Within HSE06, Ge4 La1 Sr1 in I-4m2 (remark: doubtful: it includes the strain energy of another functional's geometry) is found to have a heat of formation of -0.60 eV/atom.
Cd1 Sc1 Zn1 Zr1 in I4/mmm was studied in PBEsol, where its calculated VBM–CBM gap equals 0.00 eV.
1T-HfSe2 was studied in HSE06, where its calculated lowest direct bandgap equals 2.245 eV. Experimentally, HfSe2 (P-3m1) has a smallest direct gap of 2.02 eV (1T, reflectivity).
Within r2SCAN, Al1 N3 Sc1 Y1 in P3m1 ([1-100] axis strained uniaxially by +1.6%) is found to have a strain energy of 2.240 meV per atom and a tension-positive uniaxial stress of 3.987 GPa.
Within HISS, Cu2 Ga1 In1 S1 Se3 in P1 is found to have a calculated VBM–CBM gap of 1.84 eV.
C6 N6 Na2 Ru1 Zn1 in Fm-3m was studied in MACE-MPA-0 (machine-learned potential) (remark: without LO-TO splitting), where its highest phonon wavenumber at q = 0 (without LO–TO splitting) equals 2159 cm⁻¹.
Within r2SCAN, Au1 Cu1 In4 in P4/mmm is found to have a density of electronic states g(E) within roughly 0.4 eV on either side of the Fermi level of 0.314 states/eV per atom.
Ba3SiO5 in P-43m was studied in HSE06, where its calculated VBM–CBM gap equals 4.44 eV.
Within r2SCAN+rVV10, C1 Ge4 Sn1 in I-4m2 (1 GPa) is found to have a density of electronic states g(E) within roughly 0.2 eV on either side of the Fermi level of 0.173 states/eV per atom.
Within PBEsol, KBe2BO3F2 in R32 is found to have a lowest zone-center optical phonon frequency (negative if imaginary) of 77.99 cm⁻¹, a mean electronic dielectric constant ε_∞ of 2.221, a directionally averaged long-wavelength refractive index of 1.490 and an extraordinary minus ordinary refractive index of -0.091. In experiments on it, the refractive index is 1.4044 (at 400 nm, along c) and the size of the birefringence is 0.088 (at 400 nm, optically negative).
ZnSb2 in Pna21 was studied in PBEsol, where its lowest zone-center optical phonon frequency (negative if imaginary) equals 37.16 cm⁻¹.
Ag2 Sn3 in P-3m1 (in the Ag2In3 lattice) was studied in HSE06, where its density of electronic states g(E) within roughly 0.2 eV on either side of the Fermi level equals 0.323 states/eV per atom.